{"formula": "KBaYWO6", "sg": "F-43m", "xc": "HSE06", "computed minimum direct band gap [eV]": 3.990}
{"formula": "ScAgZrS4 (scandium silver zirconium sulfide)", "sg": "Imma", "xc": "r2SCAN+rVV10", "enthalpy of formation [eV/atom]": -1.69}
{"formula": "AlIn2P2As", "sg": "P3m1", "case": "under biaxial strain of +1% in the (0001) plane, other dimensions fixed", "xc": "r2SCAN", "computed minimum direct band gap [eV]": 1.361}
{"formula": "RbCsGaF5 (rubidium cesium gallium fluoride)", "sg": "Pmmm", "xc": "PET-MAD-S 1.6 (machine-learned potential)", "bulk modulus B_0 [GPa]": 28}
{"formula": "CuAl2", "sg": "P2/m", "xc": "r2SCAN", "mean distance d_avg of the 12 nearest atoms from the Cu site [Å]": 2.707}
{"formula": "RbKNaP", "sg": "P63mc", "xc": "MS-PBEl", "computed band gap [eV]": 0.66}
{"formula": "CuAsSe", "sg": "P-3m1", "lab value": "CuAsSe (Pbcn): volume = 21.29 Å³/atom (diffraction)", "xc": "r2SCAN+SOC", "volume per atom [Å³/atom]": 21.5}
{"formula": "CsLiCdTe2 (cesium lithium cadmium telluride)", "sg": "I-4m2", "xc": "r2SCAN", "lattice thermal conductivity (κ_xx + κ_yy + κ_zz)/3 at 300 K [W/(m·K)]": 0.983, "phonon thermal conductivity perpendicular to the c-axis at 300 K [W/(m·K)]": 1.176, "lattice thermal conductivity in the c direction at 300 K [W/(m·K)]": 0.596, "mean phonon thermal conductivity κ_ph at 300 K, excluding phonon-isotope scattering [W/(m·K)]": 0.995}
{"formula": "Fe2Si (iron silicide)", "sg": "P-3m1", "case": "under biaxial strain of +1% in the (0001) plane", "xc": "WC", "N(E) within ~0.2 eV of E_F [states/eV per atom]": 0.566, "degree of spin polarisation around E_F [%]": 55.95, "maximum site-projected spin moment [Bohr magnetons]": 2.525}
{"formula": "Pt2BaB2C", "sg": "I4/mmm", "xc": "PBEsol", "lowest Γ-point phonon frequency excluding acoustic modes (imaginary reported as negative) [cm-1]": 101.0, "phonon-limited basal-plane resistivity at 300 K [μΩ-cm]": 15.39, "phonon-limited electrical resistivity ρ_c at 300 K [μΩ-cm]": 15.38, "λ": 0.203, "electron mean free path λ (300 K) [nm]": 19.15}
{"formula": "BaMg2N2 (barium magnesium nitride)", "sg": "P-3m1", "case": "at a pressure of 3 GPa", "xc": "LDA", "computed band gap [eV]": 0.90}
{"formula": "NbIr5", "sg": "Cmmm", "xc": "PBEsol", "lowest Γ-point phonon frequency excluding acoustic modes (imaginary reported as negative) [cm-1]": 121.1}
{"formula": "GaIrRuCa2Si", "sg": "Pmm2", "xc": "PET-MAD-S 1.6 (machine-learned potential)", "maximum zone-centre phonon frequency ω_max of the modelled cell [cm-1]": 393.3, "formation energy referenced to the P4mm phases of Ca2Ir2GaSi and Ca2Ru2GaSi [meV atom⁻¹]": -14.70}
{"formula": "baddeleyite-type NbNO", "case": "under biaxial strain of +1% in the (010) plane", "xc": "r2SCAN+D3(BJ)", "strain energy per atom [meV atom⁻¹]": 3.082, "mean in-plane stress (negative in compression) [GPa]": 4.601}
{"formula": "BiSAt", "sg": "P21/m", "case": "+1.5% uniaxial strain along [100]", "xc": "rVV10", "remark": "without LO-TO splitting", "highest Γ-point phonon frequency [cm-1]": 232}
{"formula": "Co-Zn compound Co3Zn", "sg": "P-6m2", "xc": "RPA@PBEsol", "remark": "doubtful: it includes the strain energy of another functional's geometry", "enthalpy of formation [eV/atom]": 0.00}
{"formula": "Pt-Ni-Co compound PtNi2Co3", "sg": "P4/mmm", "xc": "BEEF-vdW", "lowest Γ-point phonon frequency excluding acoustic modes (imaginary reported as negative) [cm-1]": 83.80}
{"formula": "Co-Sn compound CoSn2", "sg": "I4/mcm", "xc": "LDA (VWN)", "N(E) within ~0.2 eV of E_F [states/eV per atom]": 0.504}
{"formula": "Na2NiZnO4 (sodium nickel zinc oxide)", "sg": "P2/m", "xc": "HISS", "G_H [GPa]": 76.73, "VRH-averaged elastic modulus E [GPa]": 194.1, "isotropic Poisson ratio (VRH)": 0.265, "polycrystalline P-wave velocity [km/s]": 6.984, "transverse elastic wave velocity in the polycrystal [km/s]": 3.949, "Θ_D (elastic) [K]": 609.5}
{"formula": "Si5C", "sg": "I-4m2", "xc": "optB88-vdW", "N(E) within ~0.2 eV of E_F [states/eV per atom]": 0.035}
{"formula": "ordered Si0.5Ge0.125Sn0.375", "sg": "R3m", "case": "under biaxial strain of +2% in the (0001) plane, other dimensions fixed", "xc": "PBEsol", "lowest Γ-point phonon frequency excluding acoustic modes (imaginary reported as negative) [cm-1]": 35.84}
{"formula": "CaGaAlSe2S2", "sg": "P21", "case": "-1.6% biaxial strain in the (010) plane", "xc": "r2SCAN", "remark": "doubtful: two programs disagree under PBEsol", "smallest first-neighbour distance of gallium [Å]": 2.270}
{"formula": "La2YO3 (lanthanum yttrium oxide)", "sg": "P-3m1", "case": "under biaxial strain of +2.4% in the (0001) plane", "xc": "HSE06", "lowest Γ-point phonon frequency excluding acoustic modes (imaginary reported as negative) [cm-1]": 107.6}
{"formula": "Pd4Si (palladium silicide)", "sg": "Cmmm", "xc": "LDA", "enthalpy of formation [eV/atom]": -0.47}
{"formula": "ordered CsBa0.25Sr0.75Bi", "sg": "I-42m", "case": "under biaxial strain of +1.6% in the (001) plane", "xc": "HSE06", "computed minimum direct band gap [eV]": 1.220, "strain energy per atom [meV atom⁻¹]": 1.670, "mean in-plane stress (negative in compression) [GPa]": 0.314}
{"formula": "V4In2CO", "sg": "P-3m1", "xc": "HISS", "computed band gap [eV]": 0.00}
{"formula": "BaPd2Si", "sg": "R-3m", "xc": "PBEsol+DMFT", "computed band gap [eV]": 0.00}
{"formula": "SrLiSb", "sg": "P-6m2", "case": "on the lattice of SrLiBi", "xc": "HISS+SOC", "computed minimum direct band gap [eV]": 1.606}
{"formula": "ordered Rb0.25K0.5Na0.25Br", "sg": "P2/m", "case": "under biaxial strain of +3% in the (001) plane", "xc": "PBEsol", "remark": "without LO-TO splitting", "highest Γ-point phonon frequency [cm-1]": 140}
{"formula": "CsHgInF6 (cesium mercury indium fluoride)", "sg": "P312", "xc": "PBEsol", "remark": "without LO-TO splitting", "highest Γ-point phonon frequency [cm-1]": 454}
{"formula": "ZnNaAsO4", "sg": "I-4", "case": "+1% axial strain in the [100] direction", "xc": "r2SCAN", "remark": "without LO-TO splitting", "highest Γ-point phonon frequency [cm-1]": 838}
{"formula": "SrIn5", "sg": "F-43m", "xc": "PBEsol", "enthalpy of formation [eV/atom]": -0.19}